PBE0 run on AlTa4C3 MAX phase finished: B0 = 257 GPa [measured: bulk modulus 260 GPa]
OFR2 run on antifluorite Na2S (space group Fm-3m) finished: ΔEf = -1.13 eV per atom [measured: formation enthalpy -364.8 kJ/mol (298 K)]
revPBE+D3 run on Gd2Ba3P4S16 (space group Pbcn) finished: average volume per atom = 23.9 A^3/atom [measured: volume 24.87 Å³/atom (293 K, diffraction)]
HSE06+D3 run on SiI4 (space group Pa-3) finished: calculated VBM–CBM gap = 3.68 eV
PBE run on tetragonal AuCsBr3 perovskite (space group I4/mmm) finished: average volume per atom = 37.2 A^3/atom
B3LYP run on Sm2Mn3Sb4S12 (space group C2/m), on the r2SCAN structure (remark: 4f levels left out) finished: calculated VBM–CBM gap = 2.10 eV [measured: optical gap 1.5 eV]
HSEsol run on spinel Fe2GeO4 finished: unit-cell edge length a = 8.343 Å [measured: a = 8.411 Å (spinel, normal spinel)]
BLYP run on Co3CeB2 (space group P6/mmm) finished: net magnetization = 0.00 μ_B/atom
evGW0 run on WNa3O4Cl (space group P4/nmm), on the r2SCAN structure finished: calculated Eg^dir = 8.11 eV
PBE0 run on La5Ge3 (space group P63/mcm) finished: unit-cell edge length a = 9.019 Å, unit cell dimension c = 6.985 Å [measured: a = 8.96, c = 6.8 Å (hexagonal)]
AM05 run on anosovite-type Ta3N5 finished: unit-cell edge length a = 3.877 Å, b-axis lattice constant = 10.211 Å, unit cell dimension c = 10.234 Å [measured: a = 3.893, b = 10.264, c = 10.264 Å (diffraction, on the paper's own axes)]
r2SCAN0 run on Magnéli phase V4O7 finished: θ_Debye = 726 K [measured: Debye temperature 729 K]